Calculated properties

crystal	space group	case	functional	remark	result	experiment
Pb2GeSn	P3m1	-0.8% biaxial strain in the (0001) plane	HSE06	-	theoretical band gap 0.00 eV	-
stannite Cu2ZnSiTe4	I-42m	+2.4% biaxial strain in the (100) plane	HSE06	-	theoretical band gap 1.01 eV	unstrained Cu2ZnSiTe4 (stannite, I-42m): band gap = 1.47 eV (300 K, direct)
calcium carbide Ca₂C	Fm3̄m, #225	-	revM06	-	theoretical minimum vertical band gap 2.151 eV	-
tin titanium oxide Sn₂TiO₄	P4₂/mbc, #135	-	HSE06	-	theoretical minimum vertical band gap 2.094 eV	band gap = 1.5 eV (powder, surface photovoltage spectroscopy)
gallium aluminum arsenide GaAlAs₂	Pmm2, #25	in the GaAlP₂ lattice	PBEsol	doubtful	average high-frequency dielectric constant 10.36; mean long-wavelength refractive index 3.219	-
lanthanum zinc silicide LaZnSi	I4₁md, #109	-	r²SCAN+D3(BJ)-ATM+SOC	-	near-Fermi-level density of states (DOS, window half-width ≈ 0.2 eV) 0.661 states/eV per atom	-
NiPtAl₂ intermetallic	P4/mmm, #123	uniaxial strain ε = -1.6% along [001]	HSE06	-	near-Fermi-level density of states (DOS, window half-width ≈ 0.2 eV) 0.311 states/eV per atom; mean magnitude of the group velocity on the Fermi surface 8.761 10⁵ m/s; strain energy Es 0.488 meV per atom; axial stress under uniaxial loading (tensile positive) 0.305 GPa	-
lithium silver sulfide LiAgS	Pmn2₁, #31	-	LDA	-	average volume per atom 16.6 Å^3/atom	-
Ag₇Sn intermetallic	Fm3̄m, #225	-	GAM	-	enthalpy of formation -0.04 eV per atom	-
ScNi₅Al₄ intermetallic	P4/mmm, #123	-	MACE-MPA-0 (machine-learned potential)	-	wavenumber of the lowest-lying optical phonon at the Brillouin zone centre (negative if imaginary) 77.66 cm-1	-
TaVW₂ intermetallic	Imm2, #44	-	PBEsol	-	wavenumber of the lowest-lying optical phonon at the Brillouin zone centre (negative if imaginary) 146.4 cm-1; electron-phonon coupling constant λ 0.330; electron mean free path at 300 K 10.45 nm	-
lithium yttrium sulfide LiYS₂	I4₁/amd, #141	under biaxial strain of +1.6% in the (001) plane, other dimensions fixed	r²SCAN	-	wavenumber of the lowest-lying optical phonon at the Brillouin zone centre (negative if imaginary) 105.3 cm-1; average high-frequency dielectric constant 5.358; mean long-wavelength refractive index 2.315; extraordinary minus ordinary refractive index -0.033	-
Ca₃Al₄Ga₂ intermetallic	P6̄2m, #189	-	PBEsol+SOC	doubtful	near-Fermi-level density of states (DOS, window half-width ≈ 0.2 eV) 0.387 states/eV per atom	-
MgZnSi₂As₄	Pc, #7	-	r²SCAN	-	enthalpy of formation -0.34 eV per atom	-
In3AlNAs3	Pmm2	at 2 GPa	PBEsol	-	wavenumber of the lowest-lying optical phonon at the Brillouin zone centre (negative if imaginary) 30.40 cm-1	-
CsKGe₂F₆	Pm, #6	-	PBEsol	-	speed of sound (shear waves, polycrystal) 1.295 km/s; θD from elastic constants 158.6 K	-
KHCl₂	R3̄m, #166	-	PBEsol	-	me* 0.51 m_0	-
magnesium calcium sulfide MgCaS₂	R3̄m, #166	-	DD-PBE0	-	theoretical minimum vertical band gap 5.050 eV	-
Nb3Rh	Pm-3n	-0.75% biaxial strain in the (001) plane	r²SCAN	-	near-Fermi-level density of states (DOS, window half-width ≈ 0.2 eV) 0.665 states/eV per atom; strain energy Es 2.707 meV per atom; mean in-plane stress σ∥ (positive = tensile) -3.414 GPa	-
InYAl4	P-3m1	-	PET-OMat-S (machine-learned potential)	without LO-TO splitting	top zone-centre optical mode 361 cm-1	-
Sr2Zn4AlInSi2	C2	-	r²SCAN	without LO-TO splitting	top zone-centre optical mode 329 cm-1	-
lithium thallium sulfide LiTlS	P3m1, #156	-	r²SCAN+D4	without LO-TO splitting	top zone-centre optical mode 381 cm-1	-
barium hafnium iron oxide Ba₂HfFeO₆	Fm3̄m, #225	-	SCAN	-	average volume per atom 13.2 Å^3/atom	-
RhAgCu2	Fm-3m	-	PET-MAD-S 1.6 (machine-learned potential)	-	enthalpy of formation 0.10 eV per atom	-